Calculated properties

According to HSE, Bi3Sr4LiO12 in Im-3m has a density of 6.758 g/cc, a mean nearest-neighbor separation of 2.219 Å, a lattice parameter a of 8.330 Å and a Sr–neighbour distance averaged over the 12 closest atoms of 2.946 Å.

At the HSE level, the (100) face of YTe2 in P4/nmm (film thickness 15.3 Å) shows a workfunction of 5.0 eV.

According to BEEF-vdW, a gallium-for-iridium substitution in L10 IrV (with 12.5% gallium) has a DOS near EF (about ±0.4 eV) of 0.954 states/eV per atom.

At the r²SCAN+SOC level, the (10-10) surface of Zr3Ti3Ge2Si in P-62m (18.2 Å film) (remark: doubtful: it includes the strain energy of another functional's geometry) shows a specific surface energy of 2.3 J/m².

According to r²SCAN, USb2 in P4/nmm has a DOS near EF (about ±0.4 eV) of 0.900 states/eV per atom and a maximum local spin moment of 2.012 μB. In the lab, USb2 (P4/nmm) shows an ordered moment of 1.9 μB (single crystal, for U, elastic neutron scattering).

According to GGA-PBEsol, the (101) face of Ru3WSi2 in P4/mmm (film thickness 11.0 Å) has a calculated E_gap of 0.0 eV.

According to r²SCAN, an arsenic-for-polonium substitution in CdBa2PoO6 in Fm-3m (1 of 4 replaced) has a lattice parameter a of 8.469 Å, an average of the 6 shortest interatomic distances from the doping site of 1.856 Å and a volumetric strain based on volume per atom of -2.451 %.

At the mBEEF level, the (11-20) face of TlYSeTe in P-6m2 (film thickness 10.5 Å) shows an E_vac − E_VBM of 4.6 eV.

At the r²SCAN+SOC level, an aluminum-for-germanium substitution in Nb2TaGe2 in P4/mbm (1 of 12 replaced) (remark: doubtful: it includes the strain energy of another functional's geometry) shows a ΔE_sub of -0.1 eV.

At the GGA-PBEsol level, a neutral missing rhodium atom in Rh2MgSi in Fm-3m (pure-element reservoirs, 32-atom supercell) shows a formation energy of 1.3 eV.

According to HSE, a phosphorus-for-germanium substitution (site 2 of 7) in Sn2Si5Ge7 in P1 (1 of 14 replaced) has a calculated widest DOS gap near the Fermi level EF of 0.837 eV and a calculated gap between the highest occupied and lowest unoccupied levels of 0.000 eV.

According to HSEsol, the (001) face of Ag8AuPt2 in C2/m (film thickness 18.3 Å) (remark: doubtful: it includes the strain energy of another functional's geometry) has a specific surface energy of 1.5 J/m².

According to r²SCAN, CPb3 in Pmmn has a DOS near EF (about ±0.4 eV) of 0.426 states/eV per atom.

According to r²SCAN, Zr2N in I41/amd has a DOS near EF (about ±0.4 eV) of 0.412 states/eV per atom.

According to OFR2, a tin-for-gallium substitution (site 2 of 3) in Ga4AuPd3Ca2 in C222 (1 of 12 replaced) (remark: doubtful: the cells may differ in a second way, such as a distortion that only some of them made, so their differences needn't come from the stated change) has a DOS near EF (about ±0.4 eV) of 0.495 states/eV per atom.

According to r²SCAN, Nb substituting for Cr in CoCrO4 in C2/c (1 in 6) has a net spin magnetisation per cell of 19 μB and a maximum local spin moment of 2.707 μB.

At the r²SCAN level, a zinc-for-silver substitution (4-fold site) in Al4Ag6Y in P-6m2 (1 of 18 replaced) shows a DOS near EF (about ±0.4 eV) of 0.290 states/eV per atom.

According to HSE, a neutral O interstitial in BaOsTeO6 in P312 (27-atom cell, from the pure elements) (remark: doubtful: it includes the strain energy of another functional's geometry) has a formation energy of 2.1 eV.

At the r²SCAN+rVV10 level, a tellurium-for-selenium substitution (4-fold site) in lanthanum(III) selenide in P2_1/m (1 of 24 replaced) shows a calculated widest DOS gap near the Fermi level EF of 0.965 eV and a calculated gap between the highest occupied and lowest unoccupied levels of 0.965 eV. When undoped La2Se3 (I-43d) is measured, the band gap is 2.3 eV.

According to DFT-LDA, Sn2ZnLu in P4/nmm has a DOS near EF (about ±0.2 eV) of 0.418 states/eV per atom.

According to r²SCAN+D3(BJ), a two-dimensional crystal of Sn3TaS6Se2 in Pm (2 ML) has a mean nearest-neighbor separation of 2.539 Å, a vertical distance between the top and bottom atoms of 9.198 Å and an average spacing between neighboring layers of 6.013 Å.

According to r²SCAN+D3(BJ)-ATM+SOC, the (11-20) face of Al2PSb in R3m (film thickness 8.2 Å) has an E_vac − E_VBM of 5.3 eV.

According to HSE06+D3, Si2SSe3 in Cm has a lattice parameter a of 11.87 Å, a cell parameter along the b axis of 5.769 Å and a lattice parameter c of 5.811 Å.

According to r²SCAN+rVV10, neutral interstitial fluorine in Pb2RbBr5 in I4/mcm (pure-element reservoirs, 32-atom supercell) (remark: doubtful: this method may have relaxed the cell to another structure than the given one) has a formation energy of -0.7 eV.